Calculated properties

Compound, Symmetry, System, expt., Method, Remark, Result
ordered ZnS0.5Se0.5, #115, -, -, PBEsol, -, modulus of rigidity (Hill average) 31.34 GPa; E_Hill 82.17 GPa; c11 123.0 GPa; c12 34.99 GPa; c13 59.53 GPa
Nb3Sb, Pm-3n, at 9 GPa, Nb3Sb (Pm-3n) at ambient pressure: volume 18.19 Å³/atom (diffraction), LDA, -, volume per atom 17 A^3/atom
B1 SrO, -, "+2.25% biaxial strain in the (001) plane, other dimensions held", "unstrained SrO (Fm-3m): electron mass 0.77 m_e (polaron, Hall mobility)", PBEsol, -, CBM effective mass 0.52 m0
B2 PdCu, Pm-3m, +3% biaxial strain in the (110) plane, unstrained PdCu (Pm-3m): volume 13.34 Å³/atom (diffraction), PET-OMAD-S (machine-learned potential), -, volume per atom 13 A^3/atom
Cu2O, #224, +1.5% uniaxial strain along [001], -, rigid-ion Morse (force field), -, total energy per atom referenced to zero strain -0.112 meV per atom; σ_uniaxial (tensile > 0) -0.187 GPa
HfTiCN, #123, -, -, PBEsol, -, volume per atom 11 A^3/atom
Hf2VN3, P-3m1, -, -, PET-MAD-S 1.6 (machine-learned potential), -, modulus of rigidity (Hill average) 140.9 GPa; E_Hill 355.3 GPa; c11 416.0 GPa; c12 152.3 GPa; c13 168.2 GPa; c33 417.6 GPa
Hf, #225, -, "Hf (phase not stated): band gap 0 eV (a metal, no gap)", r2SCAN, -, theoretical energy gap 0.0 eV
Cu2BaS2, #139, +3% biaxial strain in the (001) plane, -, PBEsol, without LO-TO splitting, highest optical phonon frequency at Γ 290 1/cm
ordered Ge0.25Si0.75, #156, -1.5% uniaxial strain along [0001], -, r2SCAN, -, hole effective mass (harmonic mean over directions) 0.215 m0; total energy per atom referenced to zero strain 3.148 meV per atom; σ_uniaxial (tensile > 0) -3.226 GPa
B11 AgTi, -, -, -, PBEsol, doubtful, average electron speed at the Fermi level 3.649 10⁵ m/s
HfGeN2, #187, -, -, r2SCAN, -, theoretical energy gap 0.0 eV
ScCuO2, #166, -, "ScCuO2 (3-layer polytype, R-3m): optical gap 3.88 eV (powder, UV-vis absorption spectra)", r2SCAN, -, theoretical E_g (direct) 1.980 eV
AlBaSiH, #156, -1.6% uniaxial strain along [0001], -, PBEsol, -, volume per atom 20 A^3/atom
ZnSe, -, -, volume 22.76 Å³/atom (diffraction), LDA, -, volume per atom 22 A^3/atom
SiO2, #141, -, "SiO2 (P42/mnm): optical gap 8.75 eV (single crystal, 290 K, optical absorption threshold)", GW (G0W0@PBE), -, theoretical E_g (direct) 9.951 eV
CdTi, #129, -, volume 18.88 Å³/atom (diffraction), PBEsol, -, volume per atom 18 A^3/atom
ordered GaAs0.75Sb0.25, #121, -, "GaAs0.75Sb0.25 (alloy, F-43m): band gap 1.08 eV (film, 300 K, photoemission)", LDA, -, theoretical energy gap 0.2 eV
Nb, Im-3m, -, "plasma energy 7.21 eV (from infrared Drude fit, optical), product of resistivity and mean free path 3.7 10⁻¹⁶ Ω m² (the empirical constant of Goodman and Kuhn)", LAK, -, electronic density of states near the Fermi level (within about 0.2 eV) 1.523 states/eV per atom; average electron speed at the Fermi level 5.473 10⁵ m/s; polarization-averaged intraband plasma energy 8.542 eV; (ρλ)_avg over directions 4.279 10⁻¹⁶ Ω m²
zinc blende AlP, -, -, smallest direct gap 3.6 eV (298 K), PBE+D3(BJ), -, theoretical E_g (direct) 3.317 eV
Nb2TaC3, #164, -, -, PBEsol, -, theoretical energy gap 0.0 eV
YTi3N4, Pm-3m, -, -, WC, -, volume per atom 11 A^3/atom
double perovskite WMgBa2O6, -, at 5 GPa, -, HSE06@PBE, -, theoretical E_g (direct) 4.816 eV
fluorite-type Ga2Au, -, at 2.5 GPa, "Ga2Au (fluorite, Fm-3m) at ambient pressure: electron–phonon coupling constant 0.442 (single crystal, by McMillan's formula, from measured Tc, assuming mu* = 0.1)", r2SCAN, -, lowest zone-center optical phonon frequency (negative if imaginary) 146.2 1/cm; λ_e-ph 0.533; electronic mean free path at T = 300 K 12.06 nm
rock-salt SnSb, Fm-3m, -, -, PBE+rVV10L, -, c44 14.74 GPa; polarization-averaged intraband plasma energy 8.774 eV; (ρλ)_avg over directions 9.052 10⁻¹⁶ Ω m²; Poisson's ratio (Hill) 0.295; longitudinal sound velocity v_l (polycrystalline) 3.637 km/s; v_t (polycrystal) 1.962 km/s
ordered CdS0.5Se0.5, #115, +2% uniaxial strain along [001], -, Stillinger-Weber (force field), -, total energy per atom referenced to zero strain 2.463 meV per atom; σ_uniaxial (tensile > 0) 1.513 GPa
Ga2AgTi, #156, -, -, PBEsol, -, (ρλ)_c 17.76 10⁻¹⁶ Ω m²
cristobalite-type BAsO4, -, -, -, MS2, doubtful, hole effective mass (harmonic mean over directions) 2.180 m0
cubic CsGeBr3, #221, -, -, PBEsol, -, hole effective mass (harmonic mean over directions) 0.032 m0
Si2As2O, #36, -, -, revTPSS, -, hole effective mass (harmonic mean over directions) 0.607 m0
ZnO, -, +1% biaxial strain in the (0001) plane, unstrained ZnO (P63mc): band gap 3.3 eV (298 K), GW (G0W0@PBE), -, theoretical E_g (direct) 1.857 eV
marcasite-type RuAs2, -, -1% biaxial strain in the (001) plane, -, PET-MAD-S 1.6 (machine-learned potential), without LO-TO splitting, highest optical phonon frequency at Γ 318 1/cm